{"formula": "R8 Ge", "sg": "R3̄", "case": "substitutional Mn dopant (site 1 of 2), under +2.4% of biaxial strain in the (0001) plane, 12.5% Mn", "xc": "PBE", "average distance from the dopant site to its 4 nearest neighbors [Å]": 2.449, "relative change in mean atomic volume [%]": -19.43}
{"formula": "CsKAgScCl6", "sg": "F-43m", "case": "Mg substituting for Ag, 1 in 4", "xc": "r2SCAN", "M_tot per cell [μ_B]": 0.999, "highest spin moment of any atom [μ_B]": 0.263}
{"formula": "AlSb", "sg": "F4̄3m", "xc": "r2SCAN", "calculated Eg [eV]": 1.48, "expt.": "band gap = 1.6 eV (zincblende, 0 K)"}
{"formula": "Pb₄TeSe₃", "sg": "Pm3̄m", "xc": "PBEsol", "crystallographic density Dx [g/cm^3]": 8.316, "average distance from each atom to its closest neighbor [Å]": 3.100, "a [Å]": 6.199, "avg. distance from Se to its 6 NNs [Å]": 3.100, "avg. distance from Te to its 6 NNs [Å]": 3.100}
{"formula": "GaAs", "case": "(110) film, about 10 Å thick", "xc": "HSE06@PBE", "calculated Eg [eV]": 1.43}
{"formula": "CuAu-ordered Ga2PAs", "sg": "P-4m2", "case": "neutral P-on-Ga antisite, under +1% of biaxial strain in the (001) plane, 32-atom cell, from the pure elements", "xc": "PBE", "E_f [eV]": 2.45}
{"formula": "InScN₂", "sg": "I4₁/amd", "case": "(001) facet, 4.5 Å film", "xc": "WC", "remark": "doubtful: it includes the strain energy of another functional's geometry", "surface energy per unit area [J/m²]": 1.06}
{"formula": "GaAlIn₂O₆", "sg": "R3", "case": "neutral Ga on the In site (site 1 of 2), 40-atom cell, from the pure elements", "xc": "LAK", "remark": "doubtful: it includes the strain energy of another functional's geometry", "E_f [eV]": -0.39}
{"formula": "InGa2AlP4", "sg": "Cm", "xc": "PBEsol", "calculated Eg [eV]": 1.08}
{"formula": "Zr₂HfN₄", "sg": "Imma", "xc": "revPBE", "conduction-band effective mass [m_0]": 0.27}
{"formula": "portlandite (CaH₂O₂)", "xc": "r2SCAN+D3(BJ)", "calculated Eg [eV]": 4.92}
{"formula": "ullmannite-type NiSbSe", "case": "(001) facet, 9.0 Å film", "xc": "WC", "work function φ [eV]": 4.54}
{"formula": "Nb₂SrBaO₆", "sg": "P4/mmm", "xc": "PBE", "a [Å]": 5.791, "c-axis length [Å]": 4.083}
{"formula": "Sb2Se2Te", "sg": "C2/m", "xc": "HSE06", "calculated Eg [eV]": 0.43}
{"formula": "Cu₂O", "sg": "Pn3̄m", "case": "(111) facet, 7.3 Å film", "xc": "PBEsol+D3(BJ)", "CBM depth below vacuum [eV]": 4.29, "expt.": "Cu2O (cuprite, Pn-3m): electron affinity = 3.2 eV"}
{"formula": "A15 Mo3Os", "sg": "Pm-3n", "xc": "r2SCAN", "a [Å]": 4.974, "expt.": "a = 4.973 Å (A15)"}